DFT results

hybrid DFT (HSE06) run on TaCu₃Po₄ (space group P4̄2m, tetragonal) finished: theoretical band gap = 0.61 eV
DFT (r2SCAN) run on CsHgSbTe3 (space group P21/c) finished: theoretical band gap = 1.39 eV
DFT (r2SCAN) run on NbIrSn (space group F4̄3m, cubic) finished: theoretical band gap = 0.87 eV
hybrid DFT (HSE06) run on TeO₃ (space group R3̄c, rhombohedral) finished: theoretical band gap = 3.01 eV [lab value: optical gap 3.1 eV (at an unstated temperature, by diffuse reflectance)]
DD-RSH-CAM run on MgB₄ (space group Pnma, orthorhombic) finished: theoretical band gap = 0.68 eV
G0W0 with spin-orbit coupling run on ScIr(BO₃)₂ (space group R3̄, rhombohedral) finished: theoretical band gap = 4.10 eV
hybrid DFT (HSE06) run on TmScRh2Te2 (space group P-4m2) (remark: 4f levels left out) finished: theoretical band gap = 0.80 eV
DFT (r2SCAN) run on Ba₂LaAu₂Zn (space group P4/mmm, tetragonal) finished: theoretical band gap = 0.00 eV
hybrid DFT (HSE06) run on TiGeO₄ (space group Pmn2₁, orthorhombic) finished: theoretical band gap = 3.31 eV
hybrid DFT (HSE06) run on NOF₃ (space group Pa3̄, cubic) finished: theoretical band gap = 7.63 eV
DFT (r2SCAN) run on Y₄Ga₂N (space group I4/mmm, tetragonal) finished: theoretical band gap = 0.00 eV
r²SCANh run on TiPtSi (space group F4̄3m, cubic) finished: theoretical band gap = 1.66 eV
hybrid DFT (HSE06) run on HgAl2SiAs4 (space group I-42m) finished: theoretical band gap = 1.83 eV
r²SCANh run on Ni₇O₈ (space group Fm3̄m, cubic) finished: theoretical band gap = 2.06 eV
DFT (r2SCAN) run on Ba₂SiSb₂As₂ (space group Fdd2, orthorhombic) finished: theoretical band gap = 0.47 eV
B3LYP run on AlGe₈P (space group Imm2, orthorhombic) finished: theoretical band gap = 0.84 eV